Simulation summary

γ-iron oxyhydroxide (Cmc2₁) | HSE | theoretical band gap E_g: 3.3 eV
K2BeSnS4 (I-4) | HSE | theoretical band gap E_g: 3.5 eV
monoclinic Ir₂Zn (Cm) | HSE | theoretical band gap E_g: 0.0 eV
orthorhombic KEuPSe₄ (Pnma) | HSE | theoretical band gap E_g: 1.6 eV; vs experiment: KEuPSe4 (P21/m): band gap 1.88 eV
monoclinic Tl₃BSe₃ (P2₁/m) | HSE | theoretical band gap E_g: 1.2 eV
cubic TaMoFe₄ (F4̄3m) | r²SCAN | theoretical band gap E_g: 0.0 eV
rhombohedral ZnMn₄O₈ (R3̄m) | HSE | theoretical band gap E_g: 1.3 eV
tetragonal RbTlMgF₄ (I4mm) | r²SCAN | theoretical band gap E_g: 4.7 eV